Calculated properties

crystal & symmetry & system & functional & remark & computed bandgap [eV] & experiment \\
\hline
ZnO (zinc oxide) & No. 136 & - & BLYP & - & 0.82 & ZnO (hexagonal): band gap 3.2 eV (300 K, direct) \\
ScAl3N4 & Cm & - & PBE0 & - & 5.79 & - \\
rhombohedral perovskite AlBiO$_{3}$ & - & (0001) in-plane biaxial strain of +1% & DFT-PBE & - & 2.84 & - \\
ordered Sn$_{0.25}$Si$_{0.75}$ & No. 31 & - & DFT-PBEsol & doubtful: the gap is so narrow that the bands may be crossed or inverted & 0.11 & - \\
MgCd2ZnTe4 & Cm & +3% shear strain between [100] and [010] & DFT (LDA) & - & 1.05 & - \\
CdCl2-type magnesium chloride & - & (0001) in-plane biaxial strain of +1% & PBEsol+D3(BJ) & - & 5.33 & unstrained MgCl2 (R-3m): band gap 9.2 eV \\
Cu$_{2}$LiNaO$_{2}$ & No. 71 & - & HSEsol & - & 2.50 & - \\
Zr$_{3}$Si$_{3}$N$_{8}$ & No. 5 & - & HSE06@PBE & - & 2.85 & - \\
TiZrCaSrO$_{6}$ & No. 85 & - & WC & - & 2.70 & - \\
ordered W$_{0.5}$Mo$_{0.5}$Se$_{2}$ & No. 164 & (0001) in-plane biaxial strain of -1.5% & optB88-vdW & - & 0.91 & W0.5Mo0.5Se2 (monolayer, P63/mmc): optical gap 1.57 eV (monolayer, 300 K, photoluminescence) \\
Sn$_{2}$PbBaO$_{6}$ & No. 123 & - & DFT-PBE & - & 1.25 & - \\
C40 tungsten disilicide & - & - & DFT-r2SCAN & doubtful: the gap is so narrow that the bands may be crossed or inverted & 0.13 & WSi2 (hexagonal, P6222): band gap 0.4 eV (film, from temperature dependence of resistivity, resistivity versus temperature) \\
ordered Al$_{0.25}$Ga$_{0.75}$P & No. 215 & (001) in-plane biaxial strain of +1.5% & HSE06@PBE & - & 2.03 & - \\
Ga$_{6}$NAs$_{5}$ & No. 156 & - & PBEsol+D3(BJ) & - & 0.00 & - \\
GaIn$_{3}$TeSe$_{3}$ & No. 8 & uniaxially strained by +2% along [001], zero transverse strain & HSE06@PBE & - & 0.70 & - \\
ordered Sc$_{0.5}$Ga$_{0.5}$N & No. 123 & - & HSEsol & - & 0.36 & - \\
w-BN & P63mc & - & DFT-PBEsol & - & 4.96 & BN (phase not stated): band gap 5.9 eV (298 K) \\
ZnCu$_{6}$Ge & No. 187 & - & LDA (VWN) & - & 0.00 & - \\
WReS3Te & P3m1 & - & DFT-PBE & - & 0.00 & - \\
Al$_{3}$B$_{5}$N$_{8}$ & No. 8 & -1% uniaxial deformation along [100] & GLLB-SC & - & 5.49 & - \\
GaInCs$_{2}$Se$_{4}$ & No. 121 & - & PBE0 & - & 3.58 & - \\
Ge$_{2}$BiSbTe$_{5}$ & No. 160 & at a pressure of 6 GPa & DFT-HSE06 & - & 0.00 & - \\
SrAl2TiO6 & Imm2 & - & HSEsol & - & 3.66 & - \\
CdMg3O4 & P3m1 & +3.6% shear strain between [0001] and [11-20] & HSE06@PBE & - & 2.56 & - \\